First-principles data

formula & space group & case & observed & theory & cell volume per atom [Å³/atom] \\
\hline
cubic PtTa & Pm$\bar{3}$m & - & - & r²SCAN & 16.9 \\
r-boron nitride & - & at 4.5 GPa & BN (F-43m) at ambient pressure: volume = 5.91 Å³/atom (diffraction) & rVV10 & 8.3 \\
Sn4Ge2Se3Te3 & P2/m & -1% biaxial strain in the (001) plane & - & LDA & 26.1 \\
tetragonal Pd$_{12}$V$_2$TiTa & I4/mmm & - & - & MACE-MPA-0 (machine-learned potential) & 15.2 \\
tetragonal InSe (indium monoselenide) & I4/mmm & +0.5% biaxial strain in the (001) plane & - & r²SCAN & 25.2 \\
monoclinic HgCN$_2$ (mercury(II) cyanamide) & P2$_1$/c & at 4 GPa & HgCN2 (P21/c) at ambient pressure: volume = 15.25 Å³/atom (diffraction) & r2SCAN+rVV10 & 13.7 \\
monoclinic Sn$_3$Sb$_6$Te$_{11}$Se & Cm & - & - & rev-vdW-DF2 & 32.2 \\
Sr2ZnAg4Ga3 & P-4m2 & - & - & r²SCAN & 21.8 \\
tetragonal CuInTe$_2$ (copper indium telluride) & I$\bar{4}$2d & - & volume = 29.33 Å³/atom (diffraction) & PET-OMat-S (machine-learned potential) & 31.2 \\
rhombohedral PdPt$_2$Co$_5$ & R3m & spins ferromagnetic & - & GGA-PBEsol & 12.4 \\
wurtzite indium arsenide & P6$_3$mc & - & InAs (F-43m): volume = 27.79 Å³/atom (diffraction) & GGA-PBEsol & 28.2 \\
V2PdAg & P4/mmm & - & - & HSE & 14.4 \\
tetragonal NpSi$_3$ & P4/mmm & +0.8% biaxial strain in the (001) plane & - & HSE & 17.0 \\
monoclinic TaMg$_2$N$_3$ & C2/c & -0.75% uniaxial strain along [010] & - & HSE & 12.2 \\
Ta3Mo5 & Imm2 & +1% biaxial strain in the (100) plane & - & r²SCAN & 16.7 \\
tetragonal TiHfPb$_2$O$_6$ & P4/mmm & P4/mmm order with 67% unlike pairs & - & r²SCAN & 13.1 \\